Formula; Symmetry; System; Theory; Result; expt.
RbAg2I3; Cmcm; -; PBEsol; lowest optical phonon at the zone centre (negative if imaginary) 18.87 cm⁻¹; -
ZrSiGe2; Amm2; -; PET-OMat-S (machine-learned potential); "shear modulus (Hill average) 38.36 GPa; Young's modulus (Hill average) 99.86 GPa; Poisson's ratio (Hill average) 0.301; longitudinal speed of sound in a polycrystal 5.083 km/s; transverse speed of sound in a polycrystal 2.710 km/s; elastic Debye temperature 326.6 K"; -
Bi3SbTe6; -; two-dimensional (2D) nanosheet, in-plane strain: +0.8%, biaxial; r2SCAN; mean electron effective mass 0.11 m_e; -
WMoS6; P4/mmm; -; PBE; formation energy 0.0 eV/atom; -
orthorhombic WB; -; -; r²SCAN+rVV10; volume 10 Å³/atom; WB (I41/amd): volume = 10.27 Å³/atom (diffraction)
La2ScAlO6; I4/m; -; PBE; hole mass (harmonic mean over directions) 0.998 m_e; -
Y2Sc3N5; C2/m; +1.5% uniaxial strain along [100]; PBEsol; volume 13 Å³/atom; -
Ba2TiSnO6; P4/mmm; -; PBEsol+U; volume 14 Å³/atom; -